Simulation summary

DFT-LDA gives Si5C3SnGe in Cm, No. 8 (remark: doubtful: it includes the strain energy of another functional's geometry) a heat of formation of 0.23 eV per atom.

In the lab, Ga3Ir (P42/mnm) shows a formation enthalpy of -165 kJ/mol (298 K, direct synthesis calorimetry). r²SCAN predicts that Ga3Ir in P4_2/mnm, No. 136 (remark: doubtful: it includes the strain energy of another functional's geometry) has a heat of formation of -0.37 eV per atom.

In the lab, NiTe2 (P-3m1) shows a formation enthalpy of -21 kcal/mol (298 K). MS2 gives CdI2-type nickel ditelluride (remark: doubtful: it includes the strain energy of another functional's geometry) a heat of formation of -0.30 eV per atom.

PBE+D3(BJ) predicts that Sb3As5O12 in P1, No. 1 has a heat of formation of -1.19 eV per atom.

GGA-PBEsol gives ordered Sc0.5In0.5N in R-3m, No. 166 a heat of formation of -0.92 eV per atom.

GGA-PBEsol predicts that VHfSe4 in C2/m, No. 12 (remark: doubtful: it includes the strain energy of another functional's geometry) has a heat of formation of -0.99 eV per atom.

GGA-PBEsol predicts that HfZrO4 in P212121 has a heat of formation of -3.62 eV per atom.

PET-MAD-S 1.6+D3(BJ) (machine-learned potential) gives Zr4Sn3HfS16 in C2/m, No. 12 a heat of formation of -1.38 eV per atom.